Simulation summary

At the r²SCAN+rVV10 level, monoclinic Cs2SnAsH [P2_1/m] shows an average volume per atom of 34 Å3/atom.
According to r²SCAN+rVV10, Tl2TeS8 [P-1] has an average volume per atom of 28 Å3/atom.
At the r2SCAN meta-GGA level, tetragonal Ti2NiPt2CuZn2 [P-4m2] shows an average volume per atom of 14 Å3/atom.
According to r2SCAN meta-GGA, rhombohedral Sr2IrAl2 [R-3m] has an average volume per atom of 31 Å3/atom.
At the r²SCAN+rVV10 level, tetragonal Nb2Se [P4/nmm] shows an average volume per atom of 19 Å3/atom. In the lab, Nb2Se (C2/m) shows a volume of 18.51 Å³/atom (diffraction).
According to r²SCAN+rVV10, monoclinic Sr2ZnAsP [P2_1/m] has an average volume per atom of 27 Å3/atom.
According to r2SCAN meta-GGA, tetragonal ZnAu2F8 [P4/mcc] has an average volume per atom of 14 Å3/atom. Experimentally, ZnAu2F8 (P21/c) has a volume of 14.07 Å³/atom (diffraction).
At the r2SCAN meta-GGA level, monoclinic La3Pd4Si2 [C2/m] shows an average volume per atom of 22 Å3/atom.
At the r²SCAN+U level, monoclinic Li2CoP2O7 [C2/c] shows an average volume per atom of 12 Å3/atom.
According to r2SCAN meta-GGA, orthorhombic CuAgIn [Ima2] has an average volume per atom of 17 Å3/atom.
At the r2SCAN meta-GGA level, orthorhombic MgCuAl [Imma] shows an average volume per atom of 16 Å3/atom.
According to r2SCAN meta-GGA, tetragonal YCr2Fe2 [I4/mmm] has an average volume per atom of 16 Å3/atom.